Computed values

Li3Y3Te2O12 (space group Ia-3d) by DFT-r2SCAN -> bulk modulus 133 GPa
HfIrGe (space group Pnma) by DFT-r2SCAN -> bulk modulus 211 GPa
Sc2TaS6 (space group R-3) by r2SCAN+D4 -> bulk modulus 40 GPa
Ti5CN3 (space group R3) by DFT-r2SCAN -> bulk modulus 233 GPa
C15 ZrFe2 (space group Fd-3m) by DFT-r2SCAN -> bulk modulus 134 GPa [measured: bulk modulus = 148.2 GPa]
CuScHf2N4 (space group P-3m1) by DFT-r2SCAN -> bulk modulus 209 GPa
CdGa2Se4 (space group C2221) by r2SCAN+rVV10 -> bulk modulus 37 GPa [measured: CdGa2Se4 (I-4): bulk modulus = 41.5 GPa (experimental value quoted from Grzechnik et al.)]
Si2BP (space group I-42d) by DFT-r2SCAN -> bulk modulus 126 GPa
Ti9Pt2C8 (space group I4/mmm) by DFT-r2SCAN -> bulk modulus 249 GPa
Hf3ZrC3N (space group Pm-3m) by DFT-r2SCAN -> bulk modulus 253 GPa
FeAs3 (space group C2/c) by DFT-r2SCAN -> bulk modulus 93 GPa
Cr7C5 (space group Pnma) by DFT-PBEsol -> bulk modulus 341 GPa
Zr12O23 (space group P1) by DFT-r2SCAN -> bulk modulus 155 GPa
MgInGaTe4 (space group I-4) by r2SCAN+rVV10 -> bulk modulus 30 GPa
PrNi4B (space group P6/mmm) by DFT-r2SCAN -> bulk modulus 161 GPa
Mg3WN4 (space group Pmc21) by r2SCAN+rVV10 -> bulk modulus 134 GPa
Yb3IrC4 (space group C2/m) by r2SCAN+rVV10 -> bulk modulus 94 GPa
ScTe (space group Fm-3m) by r2SCAN+rVV10 -> bulk modulus 70 GPa
ReRuAlSi2 (space group Cmcm) by DFT-r2SCAN -> bulk modulus 234 GPa
TaMnSi (space group Pnma) by DFT-r2SCAN -> bulk modulus 210 GPa
Zn3Te2Se (space group Cc) by r2SCAN+rVV10 -> bulk modulus 57 GPa
KTi12Sn2Bi4Sb8 (space group Pmm2) by r2SCAN+rVV10 -> bulk modulus 46 GPa
Ti2GeO6 (space group P-1) by DFT-r2SCAN -> bulk modulus 77 GPa
CaIr (space group Pm-3m) by DFT-r2SCAN -> bulk modulus 94 GPa